Computed values

## Mg2NF (Pmma)
r2SCAN results
mass density: 2.77 g/cm3
decomposition energy ΔE_d (compound minus competing phases): 107 meV/atom
cohesive energy: 4.19 eV atom⁻¹
experiment: Mg2NF (tetragonal, I41/amd): density 3.07 g/cm³ (X-ray density, powder X-ray diffraction)

## RaPoO3 (Pm-3m)
r²SCAN+rVV10 results
net spin moment: 0.0 μB/atom

## BiTh3O2N2 (P-4m2)
r2SCAN results
net spin moment: 0.0 μB/atom

## CsCl-type TiOs
phonons alone in PBEsol, at 300 K results
electronic mean free path ℓ at T = 300 K: 56.0 nm

## Nb4Mo3Pd (Im-3m)
r²SCAN+rVV10 results
planar-surface α_s: 32 %
localized surface plasmon resonance quality factor −ε_1/ε_2 at 633 nm: 0.35
reflectance R at λ = 633 nm: 67 %
daylight transmittance at a film thickness of 10 nm: 14 %
reflectance difference between polarizations at 633 nm: 0 points
avg. imaginary dielectric constant from band-to-band transitions (800–2500 nm): 57.2

## Li3NiNCl (Pmmm)
r2SCAN results
net spin moment: 0.0 μB/atom

## ordered K0.5Na0.5Cl (I41/amd)
r²SCAN+rVV10 results
ΔH_f: -2.2 eV atom⁻¹

## neodymium disilicate (Nd2Si2O7) (P21/c)
r2SCAN results
average volume per atom: 12 Å³ per atom
experiment: Nd2Si2O7 (P212121): volume 13.84 Å³/atom (diffraction)

## AgInSnSe4 (Imma), temperature: 300
Boltzmann equation in PET-MAD, on a structure that the potential relaxed and DFT didn't results
off-diagonal share of the lattice thermal conductivity at 300 K in an MLIP-based BTE calculation: 17 %
fractional four-phonon scattering rate Γ_4/Γ_tot of heat-carrying phonons at 300 K from the Boltzmann transport equation (BTE) using an ML interatomic potential: 13 %
phonon mean free path at which the normalized cumulative κ_L reaches 0.5 (BTE with an MLFF, T = 300 K): 31.9 nm

## Ti4MoC4N (R-3m)
PBEsol, quasi-harmonic to first order results
average linear thermal expansion coefficient from 300 to 1000 K calculated with PBEsol: 8.0 ×10⁻⁶ K⁻¹
mean linear thermal expansivity at 300 K calculated with the PBEsol functional: 6.4 ×10⁻⁶ K⁻¹
mode-averaged Grüneisen parameter at 300 K calculated with the PBEsol functional: 1.83
PBEsol temperature derivative of pressure at constant volume at 300 K: 5.52 MPa/K

## RbAlAs2 (Fmmm)
r²SCAN+rVV10 results
mass density: 3.80 g/cm3
decomposition energy ΔE_d (compound minus competing phases): 223 meV/atom
cohesive energy: 3.07 eV atom⁻¹

## TlAlS2 (C2/c)
r²SCAN+rVV10 results
net spin moment: 0.0 μB/atom

## ordered K1.5Na1.5As (P21/m)
r²SCAN+rVV10 results
average volume per atom: 30 Å³ per atom

## ordered W0.5Mo0.5Te2 (P-6m2)
a calculation of effective masses (r²SCAN on HSE06+D3's structure, without spin-orbit coupling) results
average effective mass of holes: 1.35 m0
electron DOS mass: 1.42 m0
m*_e along the lightest axis: 0.36 m0
electron effective mass in the heaviest direction: 0.49 m0
energy of the next band above the CBM at the same k-point, relative to the CBM: 0.79 eV
m*_DOS,h: 1.45 m0

## Cs2Sr2BiAs (P4mm)
r²SCAN+rVV10 results
net spin moment: 0.0 μB/atom

## MgCuSn (P4/nmm)
PBEsol results
net spin moment: 0.0 μB/atom